Calculated properties

compound & space group & system & theory & remark & result & experiment \\
\hline
iron trialuminide (FeAl$_3$) & P4$_2$/mnm, No. 136 & (1 1 0) surface, nonmagnetic calculation & r2SCAN+rVV10 & may be polar & γ$_{surf}$ 2.2 J m-2 & - \\
(11$\bar{2}$3) Pd$_4$Al$_3$Ge surface & R3, No. 146 & - & r²SCAN & - & γ$_{surf}$ 1.4 J m-2 & - \\
TlMgF3 & P63/mmc & - & r²SCAN & - & bulk elastic modulus 70 GPa & - \\
tetragonal lithium manganese oxide & - & - & r²SCAN & - & ΔE$_f$ -2.1 eV atom⁻¹ & LiMn2O4 (Fd-3m): formation enthalpy = -1381 kJ/mol (298 K) \\
MgHf$_2$Ni$_9$ & P4/mmm, No. 123 & - & r²SCAN & - & calculated density 10.28 g/cm3; E$_{compound}$ − E$_{competing}$ phases 35 meV/atom; E$_{coh}$ per atom 5.04 eV atom⁻¹; Fermi-level density of states 0.38 per eV per atom & - \\
MgFeTi(PO$_4$)$_3$ & R3c, No. 161 & ion: H, by: interstitial, directions: 3 & a search for hops corrected in HSE06 (with a learned potential, which alone relaxed some or all structures) & - & E$_m$ (H_i, 3D, HSE06) 0.811 eV & - \\
SnHgAg₂Te₄ (105) & I-42m, #121 & - & r2SCAN+rVV10 & - & γ$_{surf}$ 0.4 J m-2 & - \\
ThOs4B4 & P42/n & - & r2SCAN+rVV10 & - & magnetic moment 0.0 Bohr magnetons per atom & - \\
In$_2$V$_2$O$_7$ & Fd$\bar{3}$m, No. 227 & - & r2SCAN+U & - & magnetic moment 0.2 Bohr magnetons per atom & - \\
Ba$_5$V$_5$O$_{14}$ & P$\bar{3}$m1, No. 164 & - & r²SCAN & - & theoretical band gap E$_g$ 0.3 eV & - \\
Mg5TeSe4 & I-4m2 & - & the study of doping limits (r2SCAN, against HSE06's band edges) & - & n-type dopability limit below the conduction-band minimum (CBM) -0.643 eV; E$_F$ − E$_V$ at the p-type doping limit 0.06 eV & - \\
Mo$_2$Ir$_2$PtB$_5$ & Imm2, No. 44 & - & r²SCAN & - & ΔE$_f$ -0.4 eV atom⁻¹ & - \\
(1 1 $\bar{3}$) La$_8$Ag$_7$AuO$_{16}$ surface & P$\bar{1}$, No. 2 & - & r²SCAN & - & VBM depth below vacuum 4.7 eV & - \\
CaMgTi$_2$O$_6$ & R3, No. 146 & point defect Cu$_{\mathrm{i}}$ & the study of a defect (r2SCAN, against HSE06's band edges) & - & ΔH$_f$ of the defect at E$_F$ = E$_{VBM}$ + E$_g$/2 in its most favorable growth limit 1.86 eV; interstitial formation energy at mid-gap (elemental reference) 1.86 eV & - \\
Eu$_4$H$_9$ & I4/mmm, No. 139 & - & HSE06 & - & theoretical band gap E$_g$ 0.0 eV & - \\
(1 1 1) Sc$_3$SbS surface & Pnma, No. 62 & - & r2SCAN+rVV10 & - & γ$_{surf}$ 1.3 J m-2 & - \\
CuCdF$_4$ & I4/mcm, No. 140 & - & r2SCAN+U & - & G-modulus 36 GPa; Young's modulus of elasticity 98 GPa & - \\
Ag$_7$Al$_2$ & P$\bar{3}$m1, No. 164 & - & r²SCAN & - & magnetic moment 0.0 Bohr magnetons per atom & - \\
Lu & P63/mmc & no spin & r2SCAN+rVV10 & - & calculated density 10.21 g/cm3; E$_{coh}$ per atom 4.56 eV atom⁻¹; Fermi-level density of states 1.604 per eV per atom & Lu (hcp, P63/mmc): cohesive energy = 102.16 kcal/mol (sublimation enthalpy at 298 K); Lu (α, hcp, P63/mmc): density = 9.84 g/cm³ (293 K) \\
Nb2C & Pnma & interstitial He & r²SCAN & - & binding energy of a single interstitial He atom -3.19 eV; effective volume of one added helium atom 4.3 Å3; net cell magnetic moment change ΔM for one added He atom 0.00 μB & - \\
Nb$_4$BeC$_2$ & Cmcm, No. 63 & - & r²SCAN & - & atomic volume 13 Å3/atom & - \\
Pt5Cu2Si & Pbam & - & r²SCAN & - & ΔE$_f$ -0.4 eV atom⁻¹ & - \\
Nd$_3$Ag$_4$Sn$_4$ & Immm, No. 71 & - & r²SCAN & - & ΔE$_f$ -0.6 eV atom⁻¹ & - \\
(1 0 2) BeAl$_2$GeN$_4$ surface & I$\bar{4}$2m, No. 121 & - & r²SCAN & - & VBM depth below vacuum 5.3 eV & - \\